Simulation summary

Task: estimate the DFT-PBEsol result for TiNb2Ca3O9 (P-3m1) (remark: without LO-TO splitting).
Answer: maximum zone-center phonon frequency (no LO-TO splitting) 792 1/cm

Task: estimate the DFT-r2SCAN result for Fe3Mn (P4/mmm).
Answer: magnetic moment per atom 1.91 μB per atom

Q: What does HSE06@PBE give for ordered Mg0.75Zn0.25Sn0.5Si0.5O3 (P1)?
A: The calculated direct gap E_g,dir is 4.416 eV.

Task: estimate the WC result for AlFe3Ge2 (P6/mmm) (FM state) (remark: doubtful: it includes the strain energy of another functional's geometry).
Answer: E_f -0.23 eV atom⁻¹

Q: What does GW (G₀W₀@HSE06) give for perovskite TiCdO3 (Pnma)?
A: The calculated bandgap is 3.83 eV.
When it is measured, the band gap is 2.8 eV (powder, diffuse reflectance).

Q: What does DFT-PBEsol give for Mn2NbZr (P4/mmm)?
A: The magnetic moment per atom is 0.09 μB per atom.

Task: estimate the DFT-PBEsol result for AgTi2Zr2 (Cmmm).
Answer: calculated bandgap 0.00 eV

Q: What does DFT-r2SCAN give for MgPbS2 (P3m1) (under an applied pressure of 8 GPa)?
A: The unit-cell edge length a is 3.842 Å, the c is 7.603 Å, the calculated density is 5.051 g/cm³, the ⟨d_NN⟩ is 2.440 Å, the d_min(Pb–first shell) is 2.676 Å and the maximum first-shell bond length around lead is 2.676 Å.

Q: What does DFT-PBEsol give for CrCsTe2 (R3m) (+0.5% equibiaxial strain in (0001))?
A: The volume per atom is 31.3 Å^3/atom.

Task: estimate the DFT-r2SCAN result for MnLaGe (Pmmn) (↑↑↓↓) (remark: doubtful).
Answer: energy difference ΔE with respect to the FM-initialised solution -48.34 meV per Mn atom

Task: estimate the MS-PBEl result for Rh3ReAs4 (Pm).
Answer: volume per atom 15.5 Å^3/atom

Q: What does DFT (LDA) give for Ni2WTiSi2 (P21/m)?
A: The density of states N(E) averaged over approximately E_F ± 0.4 eV is 0.629 states/eV per atom.

Task: estimate the v2-sregTM result for Ni2PtCoW2 (P4mm).
Answer: density of states N(E) averaged over approximately E_F ± 0.2 eV 0.971 states/eV per atom, DOS spin polarization near E_F -22.81 % and max. atomic spin moment m_s 1.149 μ_B

Q: What does DFT-PBEsol give for BaSi7P10 (P1) (-0.8% equibiaxial strain in (001))?
A: The volume per atom is 19.8 Å^3/atom.

Task: estimate the DFT-PBEsol result for FePtAl (P63/mmc).
Answer: E_f -0.52 eV atom⁻¹

Q: What does PET-OMat-S (machine-learned potential) give for GaPt2Ni3 (Cmmm)?
A: The volume per atom is 13.0 Å^3/atom.